DFT results

monoclinic Al2AsGaSb2 (Pm, No. 6)
functional: DFT (PBE)
unit-cell edge length a: 6.033 angstrom
b-axis lattice constant: 4.296 angstrom
c lattice constant: 12.91 angstrom

alpha-Ga4GeO8, neutral vacancy on the O sublattice (next to 4 Ga), 26-atom supercell
functional: HSE06@PBE
computed width of the largest electronic gap close to EF: 2.829 eV
computed HOMO-LUMO energy gap ΔEHL: 2.829 eV

Cs2PtC2 (P-3m1)
functional: r2SCAN meta-GGA
computed width of the largest electronic gap close to EF: 1.358 eV
computed HOMO-LUMO energy gap ΔEHL: 1.358 eV

orthorhombic ordered Hf0.5Ti0.5S2(010) slab (Cmmm, No. 65), 12.6 Å slab
functional: r2SCAN meta-GGA
VBM depth below vacuum: 6.38 eV

MoSSe (P63mc), sheet, 2 layers
functional: r2SCAN+rVV10
remark: doubtful
electron affinity χ: 3.70 eV

tetragonal BiBrO4Sc2(101) slab (P4/mmm, No. 123), 10.8 Å slab
functional: DFT (PBEsol)
average nearest-neighbor distance: 2.117 angstrom
slab thickness d between the centres of the outermost atoms: 9.941 angstrom
shortest nearest-neighbor distance: 1.911 angstrom

trigonal CaSb2Zn2(11-20) slab (P-3m1, No. 164), 4.4 Å slab
functional: DFT-LDA
VBM depth below vacuum: 4.74 eV

tetragonal CdPbPt (P4/nmm, No. 129)
functional: PW91
remark: doubtful: it includes the strain energy of another functional's geometry
formation energy from the elements: -0.21 eV/atom

zinc-blende cadmium sulphide
functional: Stillinger-Weber (force field)
atomic volume: 24.8 Å^3/atom
experimental value: volume 24.81 Å³/atom (diffraction)

Si3C (R-3m), S substituting for C, 1 in 8
functional: GFN1-xTB (tight binding)
electronic density of states near the Fermi level (within about 0.4 eV): 0.108 states/eV per atom

triclinic Al5As3InP3 (P1, No. 1)
functional: HSE06 hybrid DFT
computed band-gap energy: 2.16 eV

trigonal ordered Si0.5Ge0.25Sn0.25(11-20) slab (P3m1, No. 156), H-capped slab of thickness 6.1 Å
functional: DFT (PBE)
VBM depth below vacuum: 5.03 eV

monoclinic Al5GaN6 (Cm, No. 8), neutral interstitial Al, supercell size: 36 atoms, reference: pure elements
functional: SevenNet-l3i5 (machine-learned potential)
defect formation energy: 7.39 eV

Mg17La2 (P63/mmc), neutral Mg-on-La antisite (18-fold site), 38-atom cell, La-rich
functional: PET-MAD-S 1.6 (machine-learned potential)
defect formation energy: 1.89 eV

monoclinic ordered SiS0.25Se1.75 (C2, No. 5)
functional: DFT (PBE)
formation energy from the elements: -0.45 eV/atom

tetragonal HfO6Sr2Ti(100) slab (I4/m, No. 87), 5.6 Å slab
functional: SevenNet-0 (machine-learned potential)
surface energy per unit area: 0.83 J/m²

tetragonal Bi2Pt2ScY (P-4m2, No. 115), substitutional Se on the Bi site (site 2 of 2), 1 of 8 replaced
functional: DFT (PBE)
remark: doubtful: it includes the strain energy of another functional's geometry
substitution energy: 0.14 eV

monoclinic S4SnTi (C2/m, No. 12), free-standing 2D crystal, 1L
functional: PBE+D3(BJ)
energy of cleavage: 0.39 J/m²

monoclinic AgAl5 (C2/m, No. 12)
functional: EAM (force field)
lowest Γ-point phonon frequency excluding acoustic modes (imaginary reported as negative): 78.23 cm^-1

tetragonal ordered Si1.5Ge0.5C(100) slab (I-4m2, No. 119), 6.5 Å slab
functional: DFT-LDA
electronic density of states near the Fermi level (within about 0.2 eV): 0.196 states/eV per atom

orthorhombic Ge2NiTi (Pmn21, No. 31)
functional: PET-OMat-S (machine-learned potential)
remark: without LO-TO splitting
highest Γ-point phonon frequency: 294 cm^-1

rhombohedral ordered Cd0.5Hg0.5S (R3m, No. 160)
functional: HSE06 hybrid DFT
computed width of the largest electronic gap close to EF: 1.217 eV
computed HOMO-LUMO energy gap ΔEHL: 1.217 eV

In2GaN3 (Cmc21), (100) surface, 15.6 Å film
functional: DFT (PBE)
electron affinity χ: 4.75 eV

Si7P (Amm2), middle pair
functional: GFN1-xTB (tight binding)
E(pair) − E(isolated defects): 0.226 eV

tetragonal LiOH (lithium hydroxide) (P4/nmm, No. 129), free-standing 2D crystal, 3-layer
functional: SevenNet-l3i5+D3(BJ) (machine-learned potential)
energy of cleavage: 0.46 J/m²

monoclinic AlGa3InN5 (P2/m, No. 10)
functional: DFT (PBEsol)
conduction-band effective mass: 0.23 m₀

monoclinic LaLuO7Si2 (C2, No. 5), substitutional Al on the Si site, 16.7% Al doping
functional: DFT (PBEsol)
remark: doubtful: the moment doesn't fit the electron count, so bands are partly filled on this k-mesh
net spin magnetization integrated over the cell: 0.817 Bohr magnetons
max. atomic spin moment ms: 0.124 Bohr magnetons

rhombohedral BiSbTe3 (R3m, No. 160), free-standing 2D crystal, 1L
functional: PBEsol+D3(BJ)
remark: doubtful
electron affinity χ: 4.17 eV

hexagonal CrPTi (P-62m, No. 189), substitutional Mn on the Cr site, 1 of 9 replaced
functional: r2SCAN meta-GGA
substitution energy: -0.25 eV

hexagonal BAs (boron arsenide) (P63/mmc, No. 194), free-standing 2D crystal, 2-layer
functional: DFT-LDA
VBM depth below vacuum: 5.22 eV

alpha-MgH2 (P42/mnm), (100) surface, 9.0 Å film
functional: HSE06@PBE
computed band-gap energy: 4.56 eV

FeB-type hafnium monosilicide (Pnma, No. 62)
functional: DFT (PBEsol)
electronic density of states near the Fermi level (within about 0.4 eV): 0.275 states/eV per atom